DFT results

PBEsol predicts that MoPd4 [I4/m] (+2% biaxial strain in the (001) plane) has a computed band gap of 0.00 eV. PBEsol predicts that HgIn$_{4}$Sb$_{4}$Se [R3m] (on the lattice of HgIn4Sb4S) has a computed band gap of 0.00 eV. M06-SX predicts that C$_{16}$H$_{10}$HgN$_{4}$O$_{2}$ [P$\bar{1}$] has a computed band gap of 3.08 eV. MS1 predicts that MnFe$_{8}$Ni$_{3}$ [Pmmm] has a computed band gap of 0.00 eV. HSE06 predicts that Sr$_{2}$MgGa$_{3}$ [Cm] has a computed band gap of 0.00 eV. GW (G₀W₀@PBEsol) gives LaPd$_{2}$Sb [Fm$\bar{3}$m] a computed band gap of 0.00 eV. r²SCAN gives orthorhombic perovskite MgGeO$_{3}$ a computed band gap of 3.88 eV. Experimentally, MgGeO3 (Pbca) has an optical gap of 5.68 eV (polycrystal, 295 K, diffuse reflectance). GLLB-SC predicts that chalcopyrite ZnSiAs$_{2}$ [I$\bar{4}$2d] (-3.6% biaxial strain in the (110) plane, other dimensions held) has a computed band gap of 1.41 eV. When unstrained ZnSiAs2 (chalcopyrite, I-42d) is measured, the band gap is 1.74 eV (300 K). HSEsol gives MnPdSb$_{4}$ [P2/m] (spins parallel) a computed band gap of 0.00 eV. vdW-DF-C09 predicts that ordered Hf$_{0.5}$Ti$_{0.5}$S$_{0.5}$Se$_{1.5}$ [Pm] has a computed band gap of 0.00 eV. HSE06 predicts that Ti5Ir [Cmmm] has a computed band gap of 0.00 eV. PBEsol predicts that Fe$_{5}$Pt$_{6}$Pd [Cmmm] (no spin) has a computed band gap of 0.00 eV. HSE06 predicts that Ti$_{2}$V$_{4}$Pd$_{3}$ [Fmm2] (+4.5% shear strain between [010] and [001]) has a computed band gap of 0.00 eV. PBEsol gives CsAgBr$_{2}$Cl [I4/mmm] a computed band gap of 0.00 eV. MN12-SX predicts that ordered Cs$_{0.5}$Li$_{0.5}$O$_{4}$Br$_{0.5}$Cl$_{0.5}$ [R3m] has a computed band gap of 5.21 eV. HSE12 gives Ta$_{2}$MnFeIr$_{2}$Al$_{2}$ [P$\bar{4}$m2] a computed band gap of 0.00 eV.